DFT results

rhombohedral ordered Mg0.5Hg0.5O (R-3m, no. 166) by HSE => highest principal lattice thermal conductivity at room temperature from the Peierls–Boltzmann equation with the HSE06 hybrid functional 25.85 W/m-K
rhombohedral ordered Hg0.5Zn0.5S (R3m, no. 160), temperature: 300 by HSE06+D3 => highest principal lattice thermal conductivity at room temperature from the Peierls–Boltzmann equation with the HSE06 hybrid functional 3.35 W/m-K, isotopically pure mean κ_L at room temperature (HSE06, BTE) 2.97 W/m-K, relative contribution of four-phonon processes to the scattering of heat-carrying modes at room temperature, from the Boltzmann transport equation with HSE06 27.9 %, Λ at κ_cum/κ_L = 0.5 (HSE06 phonon BTE, 300 K) 15.7 nm, lattice contribution to the a-axis thermal conductivity at room temperature (HSE06 + BTE) 3.35 W/m-K, κ_L along b at room temperature (BTE, HSE06) 3.35 W/m-K
wurtz-stannite Cu2MgSiSe4 by HSE => highest principal lattice thermal conductivity at room temperature from the Peierls–Boltzmann equation with the HSE06 hybrid functional 3.57 W/m-K
Ca2SnO4 (Pbam) by HSE => highest principal lattice thermal conductivity at room temperature from the Peierls–Boltzmann equation with the HSE06 hybrid functional 15.93 W/m-K
AgAlTe2 (P-4m2), temperature: 300 by HSE => highest principal lattice thermal conductivity at room temperature from the Peierls–Boltzmann equation with the HSE06 hybrid functional 3.42 W/m-K, isotopically pure mean κ_L at room temperature (HSE06, BTE) 3.10 W/m-K, relative contribution of four-phonon processes to the scattering of heat-carrying modes at room temperature, from the Boltzmann transport equation with HSE06 23.4 %, Λ at κ_cum/κ_L = 0.5 (HSE06 phonon BTE, 300 K) 32.8 nm, lattice contribution to the a-axis thermal conductivity at room temperature (HSE06 + BTE) 3.42 W/m-K, κ_L along b at room temperature (BTE, HSE06) 3.42 W/m-K
orthorhombic Zn2GaO2N (Cmc2_1, no. 36) by HSE => highest principal lattice thermal conductivity at room temperature from the Peierls–Boltzmann equation with the HSE06 hybrid functional 40.80 W/m-K
orthorhombic ordered Mg0.5Zn0.5Se (Pmn2_1, no. 31), temperature: 300 by HSE => highest principal lattice thermal conductivity at room temperature from the Peierls–Boltzmann equation with the HSE06 hybrid functional 14.01 W/m-K, isotopically pure mean κ_L at room temperature (HSE06, BTE) 13.65 W/m-K, relative contribution of four-phonon processes to the scattering of heat-carrying modes at room temperature, from the Boltzmann transport equation with HSE06 14.0 %, Λ at κ_cum/κ_L = 0.5 (HSE06 phonon BTE, 300 K) 103.8 nm, lattice contribution to the a-axis thermal conductivity at room temperature (HSE06 + BTE) 14.01 W/m-K, κ_L along b at room temperature (BTE, HSE06) 12.40 W/m-K
rhombohedral ZnInAsTe (R3m, no. 160) by HSE => highest principal lattice thermal conductivity at room temperature from the Peierls–Boltzmann equation with the HSE06 hybrid functional 13.29 W/m-K
TlYTe4 (P4/nbm) by HSE => highest principal lattice thermal conductivity at room temperature from the Peierls–Boltzmann equation with the HSE06 hybrid functional 0.76 W/m-K
monoclinic Y2O2(O2) (C2/m, no. 12), temperature: 300 by HSE => highest principal lattice thermal conductivity at room temperature from the Peierls–Boltzmann equation with the HSE06 hybrid functional 17.86 W/m-K, isotopically pure mean κ_L at room temperature (HSE06, BTE) 16.94 W/m-K, relative contribution of four-phonon processes to the scattering of heat-carrying modes at room temperature, from the Boltzmann transport equation with HSE06 3.3 %, Λ at κ_cum/κ_L = 0.5 (HSE06 phonon BTE, 300 K) 43.2 nm, lattice contribution to the a-axis thermal conductivity at room temperature (HSE06 + BTE) 17.56 W/m-K, κ_L along b at room temperature (BTE, HSE06) 17.82 W/m-K
CaGe(PO4)2 (C2/c) by HSE => highest principal lattice thermal conductivity at room temperature from the Peierls–Boltzmann equation with the HSE06 hybrid functional 4.81 W/m-K
chalcopyrite magnesium silicon arsenide by HSE => highest principal lattice thermal conductivity at room temperature from the Peierls–Boltzmann equation with the HSE06 hybrid functional 19.98 W/m-K
rhombohedral magnesium gallium oxide MgGa10O16 (R3m, no. 160), temperature: 300 by HSE => highest principal lattice thermal conductivity at room temperature from the Peierls–Boltzmann equation with the HSE06 hybrid functional 13.13 W/m-K, isotopically pure mean κ_L at room temperature (HSE06, BTE) 12.58 W/m-K, relative contribution of four-phonon processes to the scattering of heat-carrying modes at room temperature, from the Boltzmann transport equation with HSE06 3.7 %, Λ at κ_cum/κ_L = 0.5 (HSE06 phonon BTE, 300 K) 93.9 nm, lattice contribution to the a-axis thermal conductivity at room temperature (HSE06 + BTE) 12.18 W/m-K, κ_L along b at room temperature (BTE, HSE06) 12.18 W/m-K
Zn2OS (I-42d) by HSE => highest principal lattice thermal conductivity at room temperature from the Peierls–Boltzmann equation with the HSE06 hybrid functional 20.96 W/m-K
In2HfO5 (Pnma) by HSE => highest principal lattice thermal conductivity at room temperature from the Peierls–Boltzmann equation with the HSE06 hybrid functional 2.90 W/m-K
β-gallium(II) sulfide, temperature: 300 by HSE06+D3 => highest principal lattice thermal conductivity at room temperature from the Peierls–Boltzmann equation with the HSE06 hybrid functional 38.93 W/m-K, isotopically pure mean κ_L at room temperature (HSE06, BTE) 29.07 W/m-K, relative contribution of four-phonon processes to the scattering of heat-carrying modes at room temperature, from the Boltzmann transport equation with HSE06 11.4 %, Λ at κ_cum/κ_L = 0.5 (HSE06 phonon BTE, 300 K) 127.8 nm, lattice contribution to the a-axis thermal conductivity at room temperature (HSE06 + BTE) 38.93 W/m-K, κ_L along b at room temperature (BTE, HSE06) 38.93 W/m-K; vs expt.: thermal conductivity = 10 W/(m K) (single crystal, in the basal plane, 295 K, steady-state heat flow)
double perovskite tricalcium tungstate by HSE => highest principal lattice thermal conductivity at room temperature from the Peierls–Boltzmann equation with the HSE06 hybrid functional 2.44 W/m-K
tetragonal copper cadmium gallium telluride CuCd2GaTe4 (I-42m, no. 121) by HSE => highest principal lattice thermal conductivity at room temperature from the Peierls–Boltzmann equation with the HSE06 hybrid functional 4.27 W/m-K
ilmenite-type ZnSnO3 (R-3), temperature: 300 by HSE => highest principal lattice thermal conductivity at room temperature from the Peierls–Boltzmann equation with the HSE06 hybrid functional 6.99 W/m-K, isotopically pure mean κ_L at room temperature (HSE06, BTE) 6.38 W/m-K, relative contribution of four-phonon processes to the scattering of heat-carrying modes at room temperature, from the Boltzmann transport equation with HSE06 13.2 %, Λ at κ_cum/κ_L = 0.5 (HSE06 phonon BTE, 300 K) 36.0 nm, lattice contribution to the a-axis thermal conductivity at room temperature (HSE06 + BTE) 6.99 W/m-K, κ_L along b at room temperature (BTE, HSE06) 6.99 W/m-K
monoclinic bismuth disulfide (C2/m, no. 12), temperature: 300 by HSE06+D3 => highest principal lattice thermal conductivity at room temperature from the Peierls–Boltzmann equation with the HSE06 hybrid functional 2.27 W/m-K, isotopically pure mean κ_L at room temperature (HSE06, BTE) 1.65 W/m-K, relative contribution of four-phonon processes to the scattering of heat-carrying modes at room temperature, from the Boltzmann transport equation with HSE06 10.9 %, Λ at κ_cum/κ_L = 0.5 (HSE06 phonon BTE, 300 K) 21.6 nm, lattice contribution to the a-axis thermal conductivity at room temperature (HSE06 + BTE) 1.70 W/m-K, κ_L along b at room temperature (BTE, HSE06) 2.27 W/m-K
antiperovskite Ca3SnO (Pm-3m, no. 221), temperature: 300 by HSE => highest principal lattice thermal conductivity at room temperature from the Peierls–Boltzmann equation with the HSE06 hybrid functional 6.25 W/m-K, isotopically pure mean κ_L at room temperature (HSE06, BTE) 6.39 W/m-K, relative contribution of four-phonon processes to the scattering of heat-carrying modes at room temperature, from the Boltzmann transport equation with HSE06 10.2 %, Λ at κ_cum/κ_L = 0.5 (HSE06 phonon BTE, 300 K) 12.2 nm, lattice contribution to the a-axis thermal conductivity at room temperature (HSE06 + BTE) 6.25 W/m-K, κ_L along b at room temperature (BTE, HSE06) 6.25 W/m-K; vs expt.: Ca3SnO (Pm-3m): thermal conductivity = 1.7 W/(m K) (polycrystal, doped, 290 K, four-contact measurement)
tetragonal LiMgBN2 (I-4m2, no. 119) by HSE => highest principal lattice thermal conductivity at room temperature from the Peierls–Boltzmann equation with the HSE06 hybrid functional 34.94 W/m-K
stannite CuZn2InSe4 by HSE => highest principal lattice thermal conductivity at room temperature from the Peierls–Boltzmann equation with the HSE06 hybrid functional 8.05 W/m-K
orthorhombic bismuth metasilicate (Cmc2_1, no. 36), temperature: 300 by HSE => highest principal lattice thermal conductivity at room temperature from the Peierls–Boltzmann equation with the HSE06 hybrid functional 3.08 W/m-K, isotopically pure mean κ_L at room temperature (HSE06, BTE) 1.89 W/m-K, relative contribution of four-phonon processes to the scattering of heat-carrying modes at room temperature, from the Boltzmann transport equation with HSE06 22.4 %, Λ at κ_cum/κ_L = 0.5 (HSE06 phonon BTE, 300 K) 4.3 nm, lattice contribution to the a-axis thermal conductivity at room temperature (HSE06 + BTE) 1.03 W/m-K, κ_L along b at room temperature (BTE, HSE06) 1.53 W/m-K